KO3Cl (space group R3m, No. 160)
functional: r²SCAN
average electron effective mass: 1.41 m₀

α-germanium monotelluride (space group R3m, No. 160)
functional: HSE
theoretical electronic band gap: 0.81 eV
experiment: optical gap 0.8 eV (crystalline, approximate absorption edge, probably Burstein-shifted above the true gap)

IrAgRuAl9 (space group P4mm, No. 99)
functional: MACE-MPA-0 (machine-learned potential)
second-order elastic constant C44: 19.44 GPa

B27 iron monoboride, (001)-plane biaxial strain: +2%
functional: revPBE
net spin moment: 0.63 Bohr magnetons per atom
experiment: unstrained FeB (Pnma): saturation moment per atom 0.56 μB (extrapolated to 0 K)

MgZnSe2 (space group P3m1, No. 156)
functional: LDA
theoretical minimum direct band gap: 1.585 eV

α-tungstic oxide (space group P4/nmm, No. 129), (001)-plane biaxial strain: -0.75%
functional: GGA-PBEsol
atomic volume: 13.8 A^3/atom
experiment: unstrained WO3 (P4/nmm): volume 13.83 Å³/atom (diffraction)

ZrGe5N8 (space group R-3m, No. 166)
functional: LDA
lattice constant a: 5.915 angstrom
c-axis length: 14.45 angstrom
mass density: 6.446 g cm⁻³
mean NN distance: 1.931 angstrom

Sb2Te3 (antimony tritelluride) (space group R-3m, No. 166), uniaxial [11-20] strain of +0.75%
functional: PBE+D3(BJ)
atomic volume: 31.5 A^3/atom
experiment: unstrained Sb2Te3 (R-3m): volume 31.97 Å³/atom (302 K, diffraction)

Ti4SeS7, nanosheet, +0.75% uniaxial strain along the shortest lattice vector
functional: GGA-PBEsol
z_max − z_min of the atomic positions: 3.043 angstrom

ZrGe2SiO8 (space group Cmmm, No. 65), (001)-plane biaxial strain: +1.6%
functional: GGA-PBE
strain energy per atom: 4.918 meV atom⁻¹
⟨σ∥⟩ (tension positive): 4.904 GPa

MgZnTi2O6 (space group R3, No. 146), with the lattice vectors of MgZnHf2O6
functional: mBJ
theoretical minimum direct band gap: 4.063 eV

GdGaBi2 (space group I-42d)
functional: PBE+U
lattice constant a: 4.498 angstrom
c-axis length: 45.15 angstrom

MgF2 (magnesium fluoride) (space group Imma, No. 74), initial structure: Imma
functional: GGA-PBE
relative total energy (Pa-3 phase taken as zero): 27.69 meV atom⁻¹

HfTi3O8 (space group C222, No. 21)
functional: GGA-PBEsol
lattice constant a: 5.400 angstrom
unit-cell parameter b: 9.844 angstrom
c-axis length: 5.407 angstrom
mass density: 5.200 g cm⁻³
mean NN distance: 1.937 angstrom

HfTi2VO8 (space group P2, No. 3), under uniaxial strain of +2% in the [010] direction, other dimensions fixed
functional: GGA-PBE
net spin moment: 0.08 Bohr magnetons per atom

GdTl3 (space group Pm-3m, No. 221)
functional: GGA-PBE
net spin moment: 1.75 Bohr magnetons per atom